| formula | space group | case | functional | calculated Eg [eV] | experiment |
|---|---|---|---|---|---|
| rhombohedral AuAgI2 | R3m | (11-20) slab, 4.6 Å film | PBE0@PBE | 3.26 | - |
| Li4Ag4S3O | Imm2 | - | DFT-PBEsol | 1.27 | - |
| FeCo2Ni2 | - | thin (100)-oriented layer, about 11 Å thick (on the ordered crystal's own axes), with Mn for the outermost Co | DFT (r2SCAN) | 0.00 | - |
| tetragonal HfGeSn2O8 | I-4m2 | - | DFT (r2SCAN) | 1.17 | - |
| VNbSe4 | Cmmm | (100) surface, 8.7 Å film | DFT-PBEsol | 0.00 | - |
| GeSiO4 | P-421m | (100) surface, 6.5 Å film | PBE0@PBE | 5.67 | - |
| TaWN2 | P3m1 | - | DFT-PBEsol | 0.00 | - |
| HgZn2Se3 | Imm2 | (100) surface, 8.2 Å film | DFT-PBEsol | 1.31 | - |
| MgO | F-43m | (110) surface, 21.2 Å film | HSE06+D3(BJ) | 4.51 | bulk MgO (Fm-3m): band gap 7.8 eV |
| monoclinic Pt3PdSi4 | P2_1/m | - | DFT-PBEsol | 0.00 | - |
| monoclinic Hf4ZrC5 | C2/m | (110) slab, 12.3 Å film | DFT (r2SCAN) | 0.00 | - |
| wurtzite CdS | P6_3mc | (11-20) slab, 8.2 Å film | HSE06@PBE | 2.80 | bulk CdS (greenockite, P63mc): band gap 2.4 eV |
| In3Ga2P3As2 | Imm2 | (100) surface, 6.2 Å film | RPBE | 0.43 | - |
| Pt | - | (110) slab, 4.2 Å film | DFT-PBE | 0.00 | bulk Pt (Fm-3m): band gap 0 eV (a metal, no gap) |
| cubic Na2PtH6 | Fm-3m | (110) slab, 10.2 Å film | DFT (r2SCAN) | 4.09 | - |
| trigonal Hf3SnSe8 | P-3m1 | - | PBE+D3(BJ) | 0.00 | - |
| orthorhombic HfPtSi | Pnma | (001) slab, 15.1 Å film | DFT-PBE | 0.00 | - |
| Na2MnCl4 | Pbam | (010) surface, 5.9 Å film | DFT-PBEsol | 1.83 | - |
| monoclinic PtRhTe4 | C2/m | - | r2SCAN+rVV10 | 0.00 | - |
| 3C-SiC | F-43m | (110) slab, 20.0 Å film, hydrogen-capped | DFT-PBE | 1.53 | bulk SiC (3C, F-43m): band gap 2.2 eV (bulk) |
| KTlTiF6 | P3m1 | - | PBE0 | 5.89 | - |
| stibnite Sb2S3 | - | 2D sheet, 3 layers | r2SCAN+D3(BJ) | 1.52 | bulk Sb2S3 (orthorhombic stibnite, Pnma): band gap 1.7 eV (single crystal, optical absorption) |
| trigonal TiSnSi2O8 | P3m1 | - | DFT (r2SCAN) | 4.16 | - |
| tetragonal HfThSi2O8 | I-4m2 | (100) slab, 6.9 Å film | hybrid DFT (HSE06) | 5.61 | - |
| CaGa2 | - | thin (10-10)-oriented layer, about 8 Å thick, with Sn for the outermost Ga | DFT (r2SCAN) | 0.00 | - |
| trigonal CdHgZnTe3 | P3m1 | (11-20) slab, 6.7 Å film | HSEsol | 2.00 | - |
| hexagonal Hf2N2S | P6_3/mmc | (11-20) slab, 7.2 Å film | DFT-PBE | 1.82 | - |
| cubic InN | - | - | BLYP | 0.00 | band gap 0.61 eV (zincblende, direct) |
| As2S3 | P21/c | sheet, 1 layer | hybrid DFT (HSE06) | 2.91 | bulk As2S3 (monoclinic, P21/c): band gap 2.5 eV |
| KNa4Ba | P-6m2 | - | DFT-PBEsol | 0.00 | - |
| orthorhombic Sb2Se3 | Pnma | 2D sheet, 2 layers | r2SCAN0 | 1.94 | bulk Sb2Se3 (orthorhombic, Pnma): band gap 1.2 eV |
| orthorhombic PbSn3O8 | Cmmm | (100) slab, 10.2 Å film | HSE06@PBE | 1.66 | - |